DFT results

compound  symmetry  case  theory  remark  result  measured
CsGaSe₂-mC16  C2/c  on the lattice of CsAlSe2  evGW@r2SCAN  -  theoretical minimum direct band gap 4.769 eV  -
orthorhombic HfTiVN₃  Imm2  -  r2SCAN meta-GGA  -  average DOS within approximately ±0.2 eV of the Fermi level 0.513 states/eV per atom  -
orthorhombic Ba₂SrCa  Pmmm  -  DFT (PBEsol)  -  average DOS within approximately ±0.2 eV of the Fermi level 1.163 states/eV per atom; ⟨vF⟩ 3.066 10⁵ m/s; G_VRH 7.40 GPa; aggregate Young's modulus Y (VRH) 18.25 GPa; direction-averaged Drude plasma frequency 2.608 eV; directionally averaged resistivity–mean free path product 25.96 10⁻¹⁶ Ω m²  -
MgGa2Se4  Fd-3m  -  MACE-MPA-0 (machine-learned potential)  -  formation energy from the elements -0.65 eV per atom  -
orthorhombic TiGeTe₄  P2₁2₁2  -  DFT (PBEsol)  -  average DOS within approximately ±0.4 eV of the Fermi level 0.556 states/eV per atom; largest normal-mode wavenumber at the simulation cell's Brillouin-zone center 255.1 cm⁻¹  -
tetragonal HfNbCu  P4/nmm  -  AM05  -  theoretical bandgap 0.00 eV  -
orthorhombic La₂O₃ (lanthana)  Pnma  -  DFT (PBEsol)  -  atomic volume 15.4 Å³ per atom  La2O3 (Ia-3): volume = 18.62 Å³/atom (diffraction)
ZrHf2SSe5  P3m1  at 1 GPa  rVV10  -  frequency of the lowest Γ-point optical mode (negative values denote imaginary frequencies) 21.15 cm⁻¹  -
orthorhombic La₂RuC  Immm  -  MACE-MPA-0 (machine-learned potential)  -  formation energy from the elements -0.21 eV per atom  -
K2Te  Fm-3m  +4.5% uniaxial strain along [001], other dimensions held  WC  -  strain energy Es 6.877 meV per atom; uniaxial stress σ (positive in tension) 1.083 GPa  -
tetragonal LaBiO₂Te  I4mm  -  r2SCAN meta-GGA  -  frequency of the lowest Γ-point optical mode (negative values denote imaginary frequencies) 39.71 cm⁻¹  -
Sr3S2Se  P-3m1  -  r2SCAN meta-GGA  -  elastic stiffness coefficient c13 32.36 GPa; elastic stiffness coefficient c33 84.17 GPa; elastic stiffness coefficient c44 40.69 GPa; VRH Poisson's ratio 0.226; longitudinal sound speed in the polycrystalline material 4.901 km s⁻¹; vt (polycrystal) 2.916 km s⁻¹  -
rhombohedral Ba₃GeS₄O  R3m  -  MN12-SX  -  theoretical minimum direct band gap 3.213 eV  Ba3GeS4O (orthorhombic antiperovskite-type, Pca21): band gap = 3.63 eV (powder, diffuse reflectance spectroscopy)
monoclinic BeZn₂CdSeTe₃  Pm  -  r2SCAN meta-GGA  -  frequency of the lowest Γ-point optical mode (negative values denote imaginary frequencies) 37.94 cm⁻¹; ε∞ (isotropic average) 7.271; mean long-wavelength refractive index 2.696  -
tetragonal RuIn₃  P4₂/mnm  +3.6% shear strain between [001] and [110]  r2SCAN meta-GGA  without LO-TO splitting  highest phonon wavenumber at q = 0 (without LO–TO splitting) 247 cm⁻¹  -
monoclinic In₃AlS₆  Cm  +3.6% shear strain between [100] and [010]  HSE06+D3(BJ)  doubtful: the cells may differ in a second way, such as a distortion that only some of them made, so their differences needn't come from the stated change  theoretical minimum direct band gap 1.889 eV; strain energy Es 1.291 meV per atom; shear stress 1.014 GPa  -
Ta2Cu2Si2AsP  P4mm  -  r2SCAN meta-GGA  -  formation energy from the elements -0.34 eV per atom  -
Sr3VPO8  R3m  -  vdW-DF-cx  -  atomic volume 13.4 Å³ per atom  -
NbOI2  C2  -  r2SCAN+D3(BJ)  -  largest normal-mode wavenumber at the simulation cell's Brillouin-zone center 474.8 cm⁻¹  -
monoclinic TaPt₂Se₅Te  Cm  -  rVV10  -  formation energy from the elements -0.38 eV per atom  -
tetragonal Nb₂Co₅Rh  I4/mmm  -  HSE06 hybrid DFT  -  formation energy from the elements 0.17 eV per atom  -
InCl2Br  C2/m  -  DFT-LDA  without LO-TO splitting  highest phonon wavenumber at q = 0 (without LO–TO splitting) 286 cm⁻¹  -
Pt2CuIn  I4/mmm  -  PET-OMAD-S (machine-learned potential)  without LO-TO splitting  highest phonon wavenumber at q = 0 (without LO–TO splitting) 200 cm⁻¹  -
orthorhombic La₂PtAu  Amm2  -  vdW-DF-C09  -  average DOS within approximately ±0.2 eV of the Fermi level 0.811 states/eV per atom; ⟨vF⟩ 4.632 10⁵ m/s  -